| crystal | symmetry | system | functional | remark | result | experiment |
|---|---|---|---|---|---|---|
| Si2N2O (disilicon dinitride oxide) | #36 | Al atom occupying a Si lattice site, substitution level 1/12 | r²SCAN | doubtful | net magnetic moment of the simulation cell (spin only) 0.926 μ_B | - |
| S4TaW | - | neutral missing W atom in a sheet, 36-atom supercell, referenced to the pure elements | PET-OMat-S (machine-learned potential) | - | formation energy 5.36 eV | - |
| tetragonal barium peroxide | - | (001) surface, 6.9 Å thick film | MS2 | doubtful: it includes the strain energy of another functional's geometry | E_surf 0.30 J/m^2 | - |
| CdO4SnZn | #51 | - | PBE | - | atomic volume 13.3 A^3/atom | - |
| MgGaN | P4/nmm | (100) surface, 4.8 Å film | PBEsol | - | mean nearest-neighbor separation 1.916 angstrom; vertical distance between the film's topmost and bottommost nuclei 3.795 angstrom; shortest interatomic distance d_min 1.807 angstrom | - |
| NiPd | #166 | (10-10) surface, 5.4 Å thick film | PBEsol | - | mean nearest-neighbor separation 2.476 angstrom; vertical distance between the film's topmost and bottommost nuclei 4.603 angstrom; shortest interatomic distance d_min 2.391 angstrom | - |
| Al3AsGaP3 | #38 | - | r²SCAN | doubtful: it includes the strain energy of another functional's geometry | alloy formation enthalpy from the Amm2 parent compounds Ga4P3As and Al4P3As -1.932 meV/atom | - |
| N2SZr2 | #194 | - | PBEsol | - | lattice constant a 3.593 angstrom; unit-cell parameter c 12.71 angstrom | a = 3.611, c = 12.818 Å (diffraction) |
| CaPbTe2 | R-3m | (11-20) surface, 9.0 Å film | PBE | - | theoretical Eg^dir 1.697 eV | - |
| CuPt-ordered In2PAs | R3m | Fe substituting for In (next to 1 As and 3 P), 1 in 14 | LDA | doubtful: the moment doesn't fit the electron count, so bands are partly filled on this k-mesh | theoretical HOMO-LUMO gap 0.000 eV | - |
| B2CoFe3 | #42 | - | PET-OMat-S (machine-learned potential) | - | atomic volume 8.9 A^3/atom | - |
| BiNa2O4Sb | #5 | - | MACE-MPA-0 (machine-learned potential) | - | Hill shear modulus 22.38 GPa; isotropic Young's modulus in the Voigt–Reuss–Hill (VRH) scheme 55.96 GPa; largest normal-mode wavenumber at the simulation cell's Brillouin-zone center 548.0 cm⁻¹; alloy formation enthalpy from the C2/c parent compounds NaBiO2 and NaSbO2 -0.493 meV/atom; Poisson's ratio (Voigt–Reuss–Hill average) 0.250; polycrystalline longitudinal sound velocity 3.438 km s⁻¹ | - |
| ZrAl3 | C2/m | In substituting for Al (site 2 of 3), 1 in 24 | r²SCAN | - | density of electronic states g(E) within roughly 0.4 eV on either side of the Fermi level 0.243 states/eV per atom | - |
| geikielite (magnesium metatitanate) | #148 | - | PET-OMAD-S (machine-learned potential) | - | atomic volume 10.2 A^3/atom | volume 10.25 Å³/atom (diffraction) |
| beta-silicon nitride | - | (0001) surface, 7.3 Å thick film | HSE06@PBE | - | E_vac − E_CBM 3.40 eV | Si3N4 (amorphous): electron affinity 2.1 eV |
| α-cadmium diphosphide | - | Sb atom occupying a P lattice site (site 2 of 2), substitution level 1/16 | r²SCAN | - | lattice constant a 10.04 angstrom; unit-cell parameter b 5.478 angstrom; unit-cell parameter c 5.264 angstrom; average bond length at the dopant site (2 nearest neighbors) 2.485 angstrom; ΔV/V (per-atom volumes) 3.128 % | - |
| zinc blende Si0.5Ge0.5 | - | (110) surface, H-passivated thin film, t = 5.9 Å | HSE06 | - | E_vac − E_CBM 2.90 eV | - |
| ordered Hf0.125Ti0.875Si | #6 | neutral missing Ti atom (site 1 of 7), 32-atom supercell, referenced to the pure elements | PBEsol | - | formation energy 3.59 eV | - |
| ordered Ta0.5Nb0.5P | #8 | (010) surface, 8.3 Å thick film | HSE06 | - | vacuum work function 4.78 eV | - |
| BeF6Pd | #148 | - | PBE | - | C13 44.40 GPa; C33 143.0 GPa; C44 52.91 GPa; Poisson's ratio (Voigt–Reuss–Hill average) 0.204; polycrystalline longitudinal sound velocity 5.017 km s⁻¹; transverse wave speed cT in a polycrystalline solid 3.058 km s⁻¹ | - |
| ordered Sc0.6In0.4N | #12 | - | LDA | doubtful | hole conductivity effective mass (directional harmonic mean) 0.762 m0 | - |
| ordered Zr0.25Ti0.75Si | #36 | As atom occupying a Si lattice site (site 3 of 3), substitution level 1/16 | AM05 | doubtful: it includes the strain energy of another functional's geometry | substitution energy E_sub 0.40 eV | - |
| damiaoite (In2Pt) | - | (111) surface, 3.7 Å thick film | PBE | - | density of electronic states g(E) within roughly 0.2 eV on either side of the Fermi level 0.695 states/eV per atom | - |
| Ir3V | #139 | (100) surface, 7.6 Å thick film | PBEsol | - | mean nearest-neighbor separation 2.531 angstrom; vertical distance between the film's topmost and bottommost nuclei 5.532 angstrom; shortest interatomic distance d_min 2.509 angstrom | - |
| arsenopyrite-type RuSbTe | - | (001) surface, 12.1 Å thick film | PBE | - | theoretical E_gap 0.00 eV | bulk RuSbTe (P21/c): band gap 0.5 eV (thermal gap, from data above 500 K, resistivity vs temperature) |
| Ta2Si (ditantalum silicide) | #140 | - | PBEsol | - | density of electronic states g(E) within roughly 0.4 eV on either side of the Fermi level 0.600 states/eV per atom | - |
| wurtzite gallium(III) nitride | #186 | (10-10) surface, 11.0 Å thick film | PBEsol | - | E_surf 1.78 J/m^2 | - |
| MoO3 (molybdic oxide) | #129 | - | PBE | - | calculated density 4.053 g/cm³; mean nearest-neighbor separation 1.806 angstrom; lattice constant a 5.286 angstrom; average distance from Mo to its 5 nearest neighbors 1.865 angstrom | MoO3 (Pnma): density 4.7 g/cm³ (given as relative density) |
| W2Ga5 | - | (100) film, about 14 Å thick, with Al for the outermost Ga | r2SCAN+rVV10 | - | density of electronic states g(E) within roughly 0.2 eV on either side of the Fermi level 0.504 states/eV per atom | - |
| PdSe2 (palladium diselenide) | #205 | (010) surface, 6.3 Å thick film | PBE | doubtful: it includes the strain energy of another functional's geometry | E_surf 0.00 J/m^2 | - |
| AlIn5O12W | #1 | - | MACE-MPA-0+D3(BJ) (machine-learned potential) | - | compression modulus 165 GPa | - |
| NiSi (nickel monosilicide) | - | (001)-cut slab, approximately 9 Å thick | r²SCAN | - | density of electronic states g(E) within roughly 0.2 eV on either side of the Fermi level 0.302 states/eV per atom | - |